First-principles data

* VZn3 (#221): LDA volume 13 Å³/atom [expt.: volume 14.24 Å³/atom (diffraction)]
* Sc2AsO2 (I4/mmm): HSE06 formation energy -2.7 eV/atom
* Ni2PdCu3P6 (#148): PBEsol longitudinal speed of sound in a polycrystal 5.451 km/s, transverse speed of sound in a polycrystal 2.147 km/s, elastic Debye temperature 303.4 K
* Ag2SnSb (#160): LDA (remark: doubtful: it includes the strain energy of another functional's geometry) formation energy 0.1 eV/atom
* RbCdCl3 (rubidium cadmium chloride) (#194): r2SCAN (remark: without LO-TO splitting) highest zone-center phonon 261 cm-1
* Mg4ZnCdS6 (#12): LDA calculated smallest direct gap 1.507 eV
* YLuZrP3 (#63): MS-B86bl (remark: doubtful: it includes the strain energy of another functional's geometry) energy of mixing from Y2ZrP3 and Lu2ZrP3 in the I4/mmm structure 3.442 meV/atom
* Pb2AlNbO6 (#225): HSE06 electron effective mass 0.58 m_e
* PtNiAl2 (#123): PBEsol resistivity at 300 K 13 μΩ cm
* BaAg2Pb2 (#139): RPA@r2SCAN (remark: doubtful: it includes the strain energy of another functional's geometry) formation energy -0.3 eV/atom
* PtS (P42/m): PET-MAD-S 1.6 (machine-learned potential) (remark: without LO-TO splitting) highest zone-center phonon 439 cm-1
* 2H-WSe2 (P63/mmc), +3.6% shear strain between [11-20] and [0001]: PBEsol on HSE06 bands + SOC hole mobility at 300 K (mean over directions) 438.7 cm²/(V s) [expt.: WSe2 (P63/mmc): hole mobility 80 cm²/(V s) (1e+16 carriers per cm³, 295 K, Hall mobility, Hall coefficient and conductivity)]
* Mn3SnGe2 (P6/mmm): SevenNet-l3i5 (machine-learned potential) elastic constant C44 58.85 GPa, Poisson's ratio (Hill average) 0.214, longitudinal speed of sound in a polycrystal 4.653 km/s, transverse speed of sound in a polycrystal 2.806 km/s, elastic Debye temperature 364.2 K
* LaCoCu2 (R3m): PET-OMat-S (machine-learned potential) lowest optical phonon at the zone centre (negative if imaginary) 62.48 cm⁻¹
* K4HCl2Br (#10): PBEsol (remark: doubtful) hole mass (harmonic mean over directions) 4.253 m_e
* Pt3Se4Te2 (#156): rVV10 lowest optical phonon at the zone centre (negative if imaginary) 28.93 cm⁻¹
* NaNCO (#160): PBEsol formation energy -1.0 eV/atom [expt.: formation enthalpy -405 kJ/mol (298.15 K, critically evaluated thermochemical data)]
* Cd4Te3O (#215): TASK calculated band gap 0.6 eV
* Nb2ZrC3 (#71): HSE06 calculated band gap 0.0 eV
* TaPd (P4/mmm): r2SCAN lattice constant a 2.798 Å, lattice constant c 4.098 Å, density 14.87 g/cm³, mean distance to the nearest neighbour 2.798 Å
* TiZrSSe3 (P3m1): r2SCAN+rVV10 density 4.869 g/cm³, mean distance to the nearest neighbour 2.581 Å, lattice constant a 3.646 Å, lattice constant c 12.09 Å, mean distance from the Zr site to its 6 nearest neighbours 2.612 Å
* L10 PtPd (#123): PBEsol density of states within about 0.4 eV of the Fermi level 1.197 states/eV per atom, highest zone-centre vibration of the computed cell 209.6 cm⁻¹
* Ba3Sr2SnS6 (#5): r2SCAN mean distance from the Sr site to its 6 nearest neighbours 3.055 Å
* TaAlIr3 (#63): optB88-vdW (remark: doubtful: it includes the strain energy of another functional's geometry) formation energy -0.6 eV/atom